Calculations on SrAl2SnSi [I4mm, No. 107] with PET-OMAD-S (machine-learned potential) (remark: doubtful: it relaxed to a cell whose proportions differ from the given one's by over 8%) yield a formation energy of -0.3 eV per atom. Calculations on ordered Ge0.2Si0.8C [I-4, No. 82] with GGA-PBEsol yield an elastic constant C13 of 132.4 GPa, an elastic constant C33 of 377.2 GPa, an elastic constant C44 of 232.2 GPa, a Poisson's ratio (Hill average) of 0.172, a Vickers hardness (empirical estimate) of 27.09 GPa and a longitudinal speed of sound in a polycrystal of 10.89 km/s. With PET-OMAD-S (machine-learned potential), we obtain for YCl (yttrium monochloride) [R-3m, No. 166] a volume of 28 Å³ per atom. With TPSSh, we obtain for BeCdO2 [I-42d, No. 122] a calculated smallest direct gap of 2.382 eV. Experimentally, Rb2SnCl6 (Fm-3m) has a formation enthalpy of -1.761 eV/atom (powder, 298 K, solution calorimetry). Calculations on vacancy-ordered double perovskite rubidium hexachlorostannate(IV) [Fm-3m, No. 225] with r2SCAN+SOC yield a formation energy of -1.8 eV per atom. With HSE, we obtain for MoW2N3 [Cm, No. 8] a calculated band gap of 0.0 eV. With GGA-PBEsol, we obtain for La2NiZn [R3m] an elastic Debye temperature of 154.2 K. Calculations on CoPdGe4 [R-3m, No. 166] with r²SCAN yield a volume of 16 Å³ per atom. Calculations on Ti3Si2 [P4/mbm, No. 127] with r²SCAN yield a resistivity at 300 K of 32 μΩ cm. Calculations on La6Al2NO [Fm-3m] with GGA-PBEsol (remark: without LO-TO splitting) yield a highest zone-center phonon frequency of 379 cm⁻¹. Calculations on Au2As [Fm-3m] with HSE yield a formation energy of 0.2 eV per atom. With PBEsol+D3(BJ), we obtain for monteponite (cadmium monoxide) (+2.4% biaxial strain parallel to (001)) a density of states within about 0.2 eV of the Fermi level of 0.162 states/eV per atom, a mean Fermi velocity of 2.447 10⁵ m/s, an energy relative to the unstrained cell of 9.523 meV/atom and a mean in-plane stress, positive in tension of 4.786 GPa. With SevenNet-0 (machine-learned potential), we obtain for AgZn2InSe4 [I-42m, No. 121] a lowest optical phonon at the zone centre (negative if imaginary) of 41.19 cm⁻¹. Calculations on WSeS [P-6m2] (2 + 2 superlattice) with r2SCAN+D3(BJ) yield a highest zone-centre vibration of the computed cell of 430.6 cm⁻¹. Calculations on SrGeF6 [Fm-3m] with GGA-PBEsol (remark: without LO-TO splitting) yield a highest zone-center phonon frequency of 635 cm⁻¹. Experiment gives GaP (P63mc) a band gap of 2.19 eV (nanostructure, film, 10 K, photoluminescence excitation). With PBEsol+D3(BJ), we obtain for wurtzite GaP [P63mc] (+3.6% biaxial strain in the (10-10) plane, other dimensions held) a calculated band gap of 1.1 eV. Calculations on CdNb2O6 (cadmium metaniobate) [C2/m, No. 12] with GGA-PBEsol (remark: without LO-TO splitting) yield a highest zone-center phonon frequency of 831 cm⁻¹. Calculations on TiCu2 [Cmcm, No. 63] with GGA-PBEsol yield a formation energy of -0.1 eV per atom. Calculations on MgCdZnO3 [R3m, No. 160] with GGA-PBEsol yield a bulk modulus of 118 GPa. With GGA-PBEsol, we obtain for PtAg2 [I4/mmm, No. 139] a density of states within about 0.2 eV of the Fermi level of 0.406 states/eV per atom, a mean Fermi velocity of 8.304 10⁵ m/s, a Drude plasma energy (mean over directions) of 7.275 eV, a Drude plasma energy (in the basal plane) of 7.759 eV, a Drude plasma energy (along c) of 6.194 eV and a resistivity times mean free path, ρλ (mean over directions) of 8.784 10⁻¹⁶ Ω m². Calculations on Nb3Zn2 [I4/mmm, No. 139] (cell parameters taken from Nb3Au2) with r²SCAN yield a resistivity times mean free path, ρλ (along c) of 13.30 10⁻¹⁶ Ω m². With HSE, we obtain for Ru5Ge [P2/m, No. 10] (-1% axial strain in the [010] direction) a lowest optical phonon at the zone centre (negative if imaginary) of 41.21 cm⁻¹. With EAM (force field), we obtain for Co7Au [Fm-3m] a bulk modulus of 173 GPa. With HSE, we obtain for Sc3TaN4 [Cmmm, No. 65] (remark: doubtful: it includes the strain energy of another functional's geometry) a formation energy of -1.9 eV per atom.